* LiAg2Cd (Fm-3m), (110) surface, 9.1 Å film: PBEsol+D3(BJ) E_vac − EF 4.03 eV
* TaZr2C3(10-10) surface (P-3m1), 5.6 Å film: GGA-PBEsol E_vac − EF 3.56 eV
* WMoTe4 (Pmn21), sheet, 2 layers: optB88-vdW (remark: doubtful: the result may have an error that comes from the set-up or the analysis) E_vac − EF 4.55 eV
* VSe(10-10) surface (P63/mmc), 12.7 Å film: GGA-PBE E_vac − EF 4.52 eV
* AuSr2C, (001)-cut slab, about 10 Å thick: GGA-PBE E_vac − EF 2.85 eV
* orthorhombic Sr2Si(010) surface, 5.2 Å film: GGA-PBEsol E_vac − EF 2.22 eV
* NiPdGeSi(100) surface (Pmn21), 5.0 Å film: GGA-PBE E_vac − EF 4.46 eV
* rock-salt TiC (Fm-3m), (001) surface, 12.9 Å film: revPBE E_vac − EF 4.38 eV; vs expt.: work function 3.8 eV ((001) face, experiment quoted from Oshima et al.)
* skutterudite RhSb3(110) surface, 9.8 Å film: r²SCAN E_vac − EF 4.70 eV
* TaN, (11-20)-cut slab, about 7 Å thick, with W for the outermost Ta: GGA-PBE E_vac − EF 4.78 eV
* In2RuLi(110) surface (Fm-3m), 9.1 Å film: GGA-PBEsol E_vac − EF 4.29 eV
* 4Hc-TaSe2 (P63mc), isolated sheet, 1 layer: LDA E_vac − EF 5.65 eV; vs expt.: TaSe2 (P63/mmc): work function 5.5 eV (film, 4 layers, in-situ ultraviolet photoemission)
* NiCo2Si6(10-10) surface (P-3m1), 13.0 Å film: GGA-PBEsol E_vac − EF 4.93 eV
* SnNbS4 (P2/m), isolated sheet, 1 layer: optB88-vdW E_vac − EF 6.18 eV
* GaRu3(0001) surface (P63/mmc), 10.8 Å film: GGA-PBEsol E_vac − EF 4.84 eV
* Ti2SiSn(100) surface (Pmn21), 3.8 Å film: GGA-PBE E_vac − EF 4.37 eV